DFT results

| crystal | space group | system | theory | theoretical lowest direct band-gap energy E_dir [eV] | measured |
|---|---|---|---|---|---|
| InGa3Se3S | No. 156 | -1.2% (0001) biaxial strain | HSE06@PBE | 1.786 | - |
| YTaO4 (yttrium tantalate) | No. 4 | -1% (010) biaxial strain | HSE06@PBE | 5.179 | unstrained YTaO4 (C2/c): band gap 5.0 eV (transmittance) |
| alpha-bismuth monoiodide | - | - | r2SCAN+rVV10 | 0.900 | band gap 0.17 eV (roughly, a direct gap, at 80 K, by angle-resolved photoemission, on a single crystal) |
| Ge2SnTiO6 | No. 123 | - | PBE0 | 3.716 | - |
| Na2PtO6 | No. 148 | under 1.5 GPa pressure | PBEsol | 1.319 | - |
| Y2HfSiO7 | No. 8 | - | HSE06 | 6.460 | - |
| MgGeN2 | P3m1 | +0.8% uniaxial strain along [0001] | r2SCAN+D3(BJ) | 0.627 | MgGeN2 (Pna21): band gap 4.28 eV (film, optical transmittance) |
| KMgHBr2 | No. 47 | - | HSE06@PBE | 5.547 | - |
| Ge2SSe | No. 11 | +2.4% (001) biaxial strain | GW (G0W0 from PBE) | 1.523 | unstrained Ge2SSe (alloy, Pnma): smallest direct gap 1.38 eV (polarised absorption and photoreflectance) |
| WMo3O12 | Pm | -1% uniaxial strain along [100] | HSE06 | 3.351 | - |
| PbGe3S4 | Pm | - | HSE06@PBE | 1.838 | - |
| NaPSeTe | No. 156 | under 1.5 GPa pressure | PBE+D3 | 0.198 | - |